Calculated properties

Calculations on CaB6 (Pm-3m, No. 221) with DFT-PBEsol yield a K0 of 154 GPa. When CaB6 (Pm-3m) is measured, the bulk modulus is 170 GPa (powder, synchrotron XRD in a diamond anvil cell at room temperature). With r2SCANh, we obtain for Hf8Ge(CN2)15N2 (P1, No. 1) a net spin moment of 0.00 μB/atom. With DFT-r2SCAN, we obtain for TaCo3 (0001) (R-3m, No. 166) a vacuum work function of 4.97 eV. With band alignment in G0W0 (on r2SCAN's bands), we obtain for the (111) surface of RbAlO2 (Fd-3m) (remark: from the mean of two faces 0.8 eV apart; the crystal distorts in a learned potential) a G0W0 ionization potential of 6.65 eV and an E_vac − E_CBM (G_0W_0) of 0.03 eV. Calculations on V3Te2 (I4/mmm, No. 139) with DFT-r2SCAN yield an E_f of -0.26 eV/atom. With r2SCAN+rVV10, we obtain for Y4Ni3Bi8 (100) (P-42m, No. 111) (without spin polarization) a vacuum work function of 4.17 eV. With DFT-r2SCAN, we obtain for Cr4Al (321) (I4/m, No. 87) a surface formation energy of 2.68 J m-2. Calculations on AuBr3 (P2_1/c, No. 14) with r2SCAN+rVV10 yield a net spin moment of 0.00 μB/atom.